First-principles data

ordered PbSnTe0.5S0.5Se (space group P4/mmm), -0.75% (100) biaxial strain by DFT (r2SCAN) -> volume 28.9 Å³/atom
K6ZnSe4 (space group P63mc), -0.75% biaxial strain in the (0001) plane by DFT-PBE -> volume 33.1 Å³/atom
Sr3Sn2O7 (space group Cmcm) by rigid-ion Morse (force field) -> volume 14.4 Å³/atom; vs experiment: volume 14.12 Å³/atom (diffraction)
SiSe2 (space group Ibam), -2.4% uniaxial strain along [001] by PBE+D3 -> volume 28.1 Å³/atom; vs experiment: unstrained SiSe2 (Ibam): volume 28.25 Å³/atom (diffraction)
cubic CaTiO3 (space group Pm-3m) by DFT (r2SCAN) -> volume 11.5 Å³/atom; vs experiment: CaTiO3 (Pnma): volume 11.18 Å³/atom (diffraction)
ordered Cd0.5Zn0.5Te (space group R3m) by Stillinger-Weber (force field) -> volume 31.0 Å³/atom
HfSnO4 (space group Cmmm), uniaxial [001] strain of +1% by PET-OMat-S (machine-learned potential) -> volume 12.7 Å³/atom
ordered Ge0.3Si0.7 (space group R3m), +0.8% (010) biaxial strain by GFN1-xTB (tight binding) -> volume 22.8 Å³/atom
zinc-blende boron antimonide by MACE-MPA-0+D3(BJ) (machine-learned potential) -> volume 18.3 Å³/atom
BaPd2CSe (space group P4mm) by PET-MAD-S 1.6 (machine-learned potential) -> volume 19.9 Å³/atom
ordered ZnSnP1.5As0.5 (space group C2), +2% (010) biaxial strain by DFT-PBE -> volume 24.7 Å³/atom
TaGe (space group F-43m), under 4 GPa by vdW-DF-cx -> volume 23.3 Å³/atom
NiCu7In4 (space group P-3m1), at 16 GPa by PET-OMat-S (machine-learned potential) -> volume 13.4 Å³/atom
ordered Sn0.5Si4.5C (space group P3), +1% (0001) biaxial strain by GFN1-xTB (tight binding) -> volume 18.5 Å³/atom
Sr2HfZrO6 (space group Pmna) by DFT-PBE -> volume 14.0 Å³/atom
ZrS2 (zirconium disulfide) (space group Pca21), uniaxial [100] strain of +0.75% by DFT (r2SCAN) -> volume 20.3 Å³/atom
Hf2TiN3 (space group C2/m), uniaxial [001] strain of -3% by WC -> volume 10.7 Å³/atom
BScN2 (space group P-4m2) by SCAN -> volume 9.7 Å³/atom
ordered WS1.5Te0.5 (space group Imm2), +2.4% (010) biaxial strain by PBE+D3(BJ) -> volume 20.1 Å³/atom
t-zirconia by PET-OMat-S (machine-learned potential) -> volume 11.6 Å³/atom; vs experiment: volume 11.16 Å³/atom (diffraction)
CoCuAl2 (space group P3m1) by MACE-MPA-0 (machine-learned potential) -> volume 13.4 Å³/atom
Co7Ge4 (space group P-6m2), +1% (0001) biaxial strain by DFT (LDA) -> volume 11.6 Å³/atom
α-mercury sulfide by PET-MAD-S 1.6+D3(BJ) (machine-learned potential) -> volume 23.9 Å³/atom; vs experiment: volume 23.55 Å³/atom (diffraction)
ordered Hf0.5Zr0.5SiO4 (space group I-4m2), +1% (110) biaxial strain by MACE-MPA-0 (machine-learned potential) -> volume 11.3 Å³/atom
ordered In1.5Al0.5O3 (space group Cm) by MACE-MPA-0+D3(BJ) (machine-learned potential) -> volume 12.3 Å³/atom
ordered W0.5Mo0.5O3 (space group P21), uniaxial [100] strain of +2.25% by DFT-PBEsol -> volume 13.8 Å³/atom
ordered Sn0.2Si0.8C (space group I-4m2) by DFT-PBEsol -> volume 11.3 Å³/atom
Ga3AlPSb3 (space group Cm) by PET-MAD-S 1.6 (machine-learned potential) -> volume 26.7 Å³/atom
In2PN (space group P-4m2), under 2 GPa by WC -> volume 20.0 Å³/atom
BaSr2Ti3O9 (space group P-3m1) by DFT (r2SCAN) -> volume 12.3 Å³/atom
In4GaP2Sb3 (space group R3m), +1.6% uniaxial strain along [0001] by PET-OMat-S (machine-learned potential) -> volume 31.3 Å³/atom
Lu2Y (space group R-3m) by DFT-PBEsol -> volume 28.6 Å³/atom